LDA run on hexagonal KCaCO3F (No. 187) finished: calculated Eg (direct) = 4.015 eV
MS2 run on cubic diamond (carbon), (111)-oriented surface, film thickness: 18.6 Å, termination: H finished: calculated Eg (direct) = 3.070 eV [experiment: bulk C (diamond, Fd-3m): smallest direct gap = 7.3 eV (Γ25'v to Γ15c)]
HSE06@PBE run on wurtzite zinc sulphide finished: calculated Eg (direct) = 3.215 eV [experiment: band gap = 3.91 eV (2H, 2 K, gap at Gamma)]
HSE06@PBE run on monoclinic Mg2ZnSi3N6 (No. 8) finished: calculated Eg (direct) = 2.600 eV
PBE0 run on rhombohedral InGaMgO4 (No. 160) finished: calculated Eg (direct) = 4.575 eV
PBEsol run on orthorhombic BaBr2 (Pnma), (001) surface, 4.9 Å film finished: calculated Eg (direct) = 5.146 eV
TPSS run on monoclinic WSSe (No. 8) finished: calculated Eg (direct) = 1.361 eV [experiment: WSSe (alloy, P63/mmc): optical gap = 1.77 eV (1 layer, micro-photoluminescence peak)]
PBEsol run on indium arsenide, thin (110)-oriented layer, thickness ≈ 9 Å, P substituted for the outermost As finished: calculated Eg (direct) = 0.876 eV